Simulation summary

| compound | symmetry | case | theory | remark | result | measured |
|---|---|---|---|---|---|---|
| SnZnSe2 | P3m1 | at 6 GPa | HSE06+D3(BJ) | - | computed minimum vertical band gap 0.753 eV | - |
| Ag₂CoSiTe₄ | I-42m | +0.8% (001) biaxial strain | PET-OMat-S (machine-learned potential) | - | total energy per atom referenced to zero strain 0.484 meV per atom; direction-averaged in-plane stress σip (positive for tension) 0.331 GPa | - |
| Ti₄MnCo | Cmmm | - | r²SCAN | - | θD from the mean sound velocity 457.5 K | - |
| AuAg₄ | Immm | - | optPBE-vdW | - | formation energy -0.03 eV per atom | - |
| HfSe | P63/mmc | - | r²SCAN | - | bulk modulus 136 GPa | - |
| CuZnAs | P6₃mc | - | PET-OMat-S (machine-learned potential) | - | mean atomic volume 18.5 Å³ per atom | - |
| tin disulfide | P6₃/mmc | - | MS-PBEl | - | onset of the high-absorption region (α ≥ 10/μm) 1.949 eV; R at 589 nm 32.31 %; refractive index at a wavelength of 589 nm 3.457; extinction coefficient at 589 nm 0.751; refractive index at a wavelength of 193 nm 2.642; extinction coefficient at 193 nm 2.669 | SnS2 (P-3m1): refractive index 2.85 (in the basal plane) |
| AlGaNb2O8 | Cm | - | HSE12s | - | computed VBM–CBM gap 5.26 eV | - |
| Sc2Sb4O8BrCl | I4/mmm | - | AM05 | - | electron effective mass m* 0.23 m₀ | - |
| In₄NP₂Sb | P3m1 | P3m1 chemical order, 10% hetero-pairs | LDA | - | DOS within ~0.4 eV of EF 0.117 states/eV per atom | - |
| TaTi₂SiC₄ | P3m1 | -1.5% (10-10) biaxial strain | HSE06 | - | computed VBM–CBM gap 0.00 eV | - |
| C22H14 | P-1 | at 2 GPa | HSE06+D3 | - | computed VBM–CBM gap 0.95 eV | C22H14 (P-1) at ambient pressure: optical gap 1.78 eV (10 K, reflectance and transmission) |
| NiPdSn2 | P21/m | - | r²SCAN | - | formation energy -0.23 eV per atom | - |
| Pb₂Mg₂SSe₃ | P4mm | +3% (110) biaxial strain | GLLB-SC | doubtful | electron effective mass m* 0.43 m₀ | - |
| In₂GaBNP₃ | P1 | -1% (010) biaxial strain | r²SCAN | - | computed VBM–CBM gap 0.43 eV | - |
| Tl-2212 (Ba₂CaCu₂Tl₂O₈) | - | - | PET-MAD-S 1.6 (machine-learned potential) | - | mean atomic volume 14.7 Å³ per atom | volume 14.52 Å³/atom (diffraction) |